crystal  symmetry  case  theory  remark  result  experiment
WCo2Al  P4/mmm  -  PBEsol  doubtful  λe-ph 0.149  -
SnInAg  No. 160  -  PET-MAD-S 1.6 (machine-learned potential)  -  atomic volume 23 Å³ per atom  -
Cd2SSe  No. 115  -0.8% biaxial strain in the (001) plane  PBEsol  -  atomic volume 26 Å³ per atom  -
alpha-sodium aluminate  -  -  PBEsol  -  density ρ 3.584 g/cm3; average nearest-neighbour interatomic distance 2.040 Å; lattice constant a 2.875 Å; c 15.92 Å; ⟨dNN⟩ (Na site, 6-fold coordination) 2.339 Å  density 3.61 g/cm³ (α-NaFeO2 type, high-pressure form, synthesised at 110 kbar and 900 C), a = 2.868, c = 15.88 Å (α-NaFeO2 type, high-pressure form, synthesised at 110 kbar and 900 C)
Cd3SrO4  No. 221  -  PET-OMAD-S (machine-learned potential)  -  Hill shear modulus 56.10 GPa; isotropic Young's modulus in the Voigt–Reuss–Hill (VRH) scheme 146.2 GPa; Γ-point frequency of the computational cell's topmost phonon branch 434.6 cm^-1; energy of mixing ΔE_mix (reference states: CdO and SrO, both in space group Fm-3m) 29.85 meV atom⁻¹; Poisson's ratio (Hill) 0.303; longitudinal wave velocity of the polycrystalline aggregate 5.210 km s⁻¹  -
K2HgO2  I4/mmm  -  PBE  -  formation energy -1.1 eV/atom  -
face-centered cubic palladium  -  +0.75% biaxial strain in the (001) plane  r2SCAN  -  product of resistivity and electron mean free path in the ab plane 4.441 10⁻¹⁶ Ω m²; out-of-plane (c-axis) ρλ product 4.491 10⁻¹⁶ Ω m²; E(ε) − E(0) 0.700 meV atom⁻¹; ⟨σ∥⟩ (tension positive) 0.789 GPa  -
Sc2PC2  No. 139  -  PET-OMAD-S (machine-learned potential)  -  C44 41.00 GPa; Poisson's ratio (Hill) 0.302; longitudinal wave velocity of the polycrystalline aggregate 7.792 km s⁻¹; transverse acoustic velocity vT in polycrystalline form 4.152 km s⁻¹; Debye temperature ΘD from the average sound velocity 597.9 K  -
Al2GaP3  No. 119  -0.8% uniaxial strain along [001]  PBEsol  -  calculated bandgap 1.4 eV  -
MgCdTe2  No. 160  -  PET-OMAD-S (machine-learned potential)  -  Hill shear modulus 10.93 GPa; isotropic Young's modulus in the Voigt–Reuss–Hill (VRH) scheme 29.94 GPa; C11 57.01 GPa; C12 30.99 GPa; C13 27.33 GPa; C33 58.14 GPa  -
hcp zinc  No. 194  -1.2% biaxial strain in the (0001) plane  PBEsol  -  ⟨vF⟩ 13.82 10⁵ m/s; Drude plasma energy ħω_p averaged over directions 9.307 eV; Drude ħω_p (ab-plane component) 8.470 eV; Drude plasma energy ħω_p along the c axis 10.79 eV; orientation-averaged ρλ product 9.057 10⁻¹⁶ Ω m²; product of resistivity and electron mean free path in the ab plane 10.45 10⁻¹⁶ Ω m²  unstrained Zn (P63/mmc): plasma energy 10.01 eV, plasma energy 10 eV
ditungsten nitride  No. 141  -  r2SCAN+D3(BJ)-ATM  -  out-of-plane (c-axis) ρλ product 9.671 10⁻¹⁶ Ω m²  -
NaCl-type barium telluride  -  -  GW (G0W0 from PBE)  -  calculated lowest direct bandgap 2.859 eV  -
Bi2Sr2Ca  No. 164  -  PET-OMAD-S (machine-learned potential)  -  formation energy -0.9 eV/atom  -
ZrTi3N4  P4/mmm  -  r2SCAN  -  average DOS within approximately ±0.2 eV of the Fermi level 0.414 states/eV per atom  -
YC6  Pm-3m  on the lattice of YB6  LDA  -  average DOS within approximately ±0.2 eV of the Fermi level 0.251 states/eV per atom  -
TaGa3  I4/mmm  +2.4% biaxial strain in the (001) plane, other dimensions held  PBEsol  -  ρ(300 K) 40 micro-ohm cm  -
beta1-NiZn  P4/mmm  -  PET-OMAD-S (machine-learned potential)  -  atomic volume 11 Å³ per atom  volume 12.19 Å³/atom (diffraction)
ScYP2O8  No. 119  -  PET-OMAD-S (machine-learned potential)  -  atomic volume 11 Å³ per atom  -
beta-tin  -  -  PBEsol  -  lattice constant a 5.825 Å; c 3.167 Å; density ρ 7.337 g/cm3; average nearest-neighbour interatomic distance 3.018 Å; minimum distance from Sn to its nearest neighbors 3.018 Å; longest center-to-vertex distance in the Sn coordination polyhedron 3.167 Å  a = 5.83, c = 3.18 Å (β), density 7.28 g/cm³ (body-centred tetragonal)
cubic SrF2  Fm-3m  at 20 GPa  HSE06+D3(BJ)  -  calculated lowest direct bandgap 10.32 eV  -
InBPSb  No. 156  -  GW (G0W0 from PBEsol)  -  calculated bandgap 0.7 eV  -
HfGeN2  No. 160  -  PET-OMat-S (machine-learned potential)  doubtful: it relaxed to a cell whose proportions differ from the given one's by over 8%; without LO-TO splitting  highest optical phonon frequency at Γ 575 cm^-1  -
In2AlNP2  Imm2  -  SevenNet-l3i5 (machine-learned potential)  -  Hill shear modulus 29.79 GPa; isotropic Young's modulus in the Voigt–Reuss–Hill (VRH) scheme 79.77 GPa; Poisson's ratio (Hill) 0.339; empirical-model Hv 4.498 GPa; longitudinal wave velocity of the polycrystalline aggregate 5.152 km s⁻¹; transverse acoustic velocity vT in polycrystalline form 2.544 km s⁻¹  -